First-principles data

Crystal; Space group; System; Theory; Remark; Result; experimental value
Sc2TeS; R3m, #160; +1% biaxial strain in the (11-20) plane; BEEF-vdW; doubtful: the average over energy may be far from the value at the Fermi level itself, and can even change the other way; density of states within about 0.2 eV of the Fermi energy 0.264 states/eV per atom; -
Ti2Te; I4/mmm, #139; -; MS2; -; "density of states within about 0.2 eV of the Fermi energy 0.709 states/eV per atom; average Fermi velocity 4.085 10⁵ m/s"; -
Ti3VRh2Pt2; Fmmm, #69; -; r2SCAN+SOC; "not the ground state; doubtful"; density of states within about 0.4 eV of the Fermi energy 1.057 states/eV per atom; -
ZrAg5O3; P31m, #157; -; HSE; -; frequency of the lowest Γ-point optical mode (negative values denote imaginary frequencies) 46.08 cm-1; -
NbAgCo4; F-43m, #216; -; PBEsol+DMFT; -; "maximum dynamically screened moment of a d shell in the paramagnetic state 0.443 μ_B; instantaneous d-shell moment (maximum over sites) 1.758 μ_B; quasiparticle mass enhancement 1.743"; -
MgYFe4; F-43m, #216; -; GGA-PBEsol; -; mean atomic volume 14 Å³/atom; -
MgHg6Te7; R3m, #160; +0.8% uniaxial strain along [0001]; GGA-PBEsol; -; frequency of the lowest Γ-point optical mode (negative values denote imaginary frequencies) 12.95 cm-1; -
Li2AuH5; I4mm, #107; -; GGA-PBEsol; -; ΔHf -0.2 eV per atom; -
Sr2MnO3; Immm, #71; +1% uniaxial strain along [010], other dimensions held; HSE; -; "density of states within about 0.2 eV of the Fermi energy 0.079 states/eV per atom; spin polarisation in the vicinity of the Fermi level -3.90 %; strain energy Es 1.034 meV/atom; axial stress under uniaxial loading (tensile positive) 2.227 GPa"; -
InGa3BAs5; Cm, #8; -; PET-MAD-S 1.6 (machine-learned potential); -; ΔHf -0.3 eV per atom; -
BaPBiO6; P312, #149; on the lattice of BaVBiO6; r²SCAN; doubtful; low-frequency dielectric constant 15; -
TiNb2; Fd-3m, #227; -; GGA-PBEsol; -; computed energy gap 0.0 eV; -
MnCaSe2; R-3m, #166; -; GGA-PBEsol; not the ground state; maximum atom-resolved spin moment 4.428 μ_B; -
Ba4SrAu2S7O; Cm; +3% biaxial strain in the (100) plane; HSE; -; computed direct band gap 1.137 eV; -
KIrS2; R3m; +3% uniaxial strain along [0001], other dimensions held; r²SCAN; without LO-TO splitting; highest phonon wavenumber at q = 0 (without LO–TO splitting) 340 cm-1; -
La2InS4Cl; C2/m, #12; -; HSE; -; computed energy gap 2.1 eV; -
SrLaAu2Ga2; P-3m1, #164; -; HSE; -; computed energy gap 0.0 eV; -
Ba4As2HBr; R-3m, #166; -; LDA; doubtful; "orientationally averaged electronic relative permittivity εr,∞ 6.931; static refractive index n(0) averaged over directions 2.633"; -
ReVS3Te; P3m1, #156; -; rVV10; -; "density of states within about 0.2 eV of the Fermi energy 0.683 states/eV per atom; spin polarisation in the vicinity of the Fermi level -33.08 %; arithmetic mean of the Voigt and Reuss shear moduli 16.54 GPa; VRH-averaged elastic modulus E 44.69 GPa; single-crystal elastic constant C11 119.4 GPa; single-crystal elastic constant C12 87.61 GPa"; -
SrCl2; P42/mnm, #136; -; MACE-MPA-0 (machine-learned potential); -; mean atomic volume 35 Å³/atom; SrCl2 (Fm-3m): volume 28.23 Å³/atom (diffraction)
Mn2AlB2 MAB phase; Cmmm, #65; -; PBEsol+SOC; -; magnetic moment per atom 0.2 μ_B/atom; -
beta-Sn; I41/amd, #141; +1.2% biaxial strain in the (100) plane; PET-OMat-S (machine-learned potential); -; "strain energy Es 1.131 meV/atom; mean in-plane normal stress in the tension-positive convention 0.516 GPa"; -
AlSb; -; -0.75% biaxial strain in the (110) plane; GGA-PBEsol; -; "frequency of the lowest Γ-point optical mode (negative values denote imaginary frequencies) 314.5 cm-1; orientationally averaged electronic relative permittivity εr,∞ 11.91; static refractive index n(0) averaged over directions 3.451"; unstrained AlSb (F-43m): electronic permittivity 10.3 (286 K), refractive index 3.1 (at 10000 nm, 300 K, transmission and reflectance)
Si2GeSn; Fmm2, #42; at 1 GPa; GGA-PBEsol; -; mean atomic volume 25 Å³/atom; -
Zr2SiGeO8; I-4m2, #119; +2% biaxial strain in the (110) plane, other dimensions held; r²SCAN; without LO-TO splitting; highest phonon wavenumber at q = 0 (without LO–TO splitting) 920 cm-1; -
GaCl2Br; C2/m, #12; -; PET-OMAD-S+D3(BJ) (machine-learned potential); -; mean atomic volume 28 Å³/atom; -
PtAg3; Pm-3m, #221; +3% uniaxial strain along [111]; HSEsol; "doubtful: differences from other cells or methods may come from unequal k-meshes, smearings or other settings; without LO-TO splitting"; highest phonon wavenumber at q = 0 (without LO–TO splitting) 185 cm-1; -
ZnAl2ZrN4; Pm; -; LDA; -; mean atomic volume 12 Å³/atom; -
In6Te3Se2S; P1, #1; -; r2SCAN+D3(BJ); -; me* 0.20 m₀; -
RhCo2Sn; P4/mmm; -; HSE; -; ΔHf -0.3 eV per atom; -
CsNaCrCl6; P312, #149; on the lattice of CsNaMoCl6; HSE; -; magnetic moment per atom 0.2 μ_B/atom; -
Ag2GaBSeS3; P1, #1; -; LDA; -; mixing energy relative to Ag2GaBS4 and Ag2GaBSe4 in the I-4 structure 0.436 meV/atom; -